HSE06+D3(BJ) gives the Ga3AsSb2(010) surface in Imm2 (t_film = 19.0 Å) an electron affinity of 3.9 eV. Experiment gives Ge2SSe (alloy, Pnma) an ionisation energy of 5.6 eV (XPS). HSE06@PBE gives a sheet of Ge2SSe in Pmc21 (4 layers) (remark: doubtful) an ionization potential of 4.6 eV. PET-OMat-S (machine-learned potential) predicts that a neutral Ta-on-Nb antisite in TaNb2C3 in Immm (30-atom cell, from the pure elements) has a defect formation energy of -0.3 eV. LDA predicts that Y6GaC2Pb in P4/mmm has a volume of 22 Å³ per atom. WC gives Sc2In3AlN6 in P3m1 (remark: doubtful: it includes the strain energy of another functional's geometry) an energy of formation of -0.7 eV per atom. PBE0@PBE gives the (11-20) surface of Zn4S3Te in P3m1 (9.8 Å film) a computed band gap of 3.3 eV. PBE gives SnSiGeO6 in P1 a static permittivity of 6. LDA gives GeSb2Se2Te2 in R3m an elastic constant C33 of 59.68 GPa, an elastic constant C44 of 41.61 GPa and a Poisson's ratio (Hill average) of 0.231.